{"formula": "ZnMgO2", "sg": "Cmmm", "xc": "PBEsol", "mean atomic volume [A^3/atom]": 12.4}
{"formula": "beta-Si3N4", "sg": "P63/m", "case": "+1% biaxial strain in the (0001) plane", "xc": "TM", "mean atomic volume [A^3/atom]": 10.6, "measured": "unstrained Si3N4 (P63/m): volume = 10.40 Å³/atom (295 K, diffraction)"}
{"formula": "K5RbP2", "sg": "P3m1", "case": "-1.5% biaxial strain parallel to (0001)", "xc": "PBEsol", "mean atomic volume [A^3/atom]": 34.1}
{"formula": "Al2O3", "sg": "R3m", "xc": "PET-MAD-S 1.6 (machine-learned potential)", "mean atomic volume [A^3/atom]": 9.1, "measured": "Al2O3 (R-3c): volume = 8.50 Å³/atom (diffraction)"}
{"formula": "LiBiOSe", "sg": "P4/nmm", "case": "-0.75% biaxial strain in the (001) plane", "xc": "AM05+SOC", "mean atomic volume [A^3/atom]": 17.4}
{"formula": "Sc2TeS", "sg": "P63/mmc", "xc": "WC", "mean atomic volume [A^3/atom]": 20.2}
{"formula": "MoNb2O8", "sg": "P1", "case": "+0.8% biaxial strain parallel to (001)", "xc": "LDA", "mean atomic volume [A^3/atom]": 13.8}
{"formula": "layered RhLiO2", "xc": "LAK", "mean atomic volume [A^3/atom]": 9.8}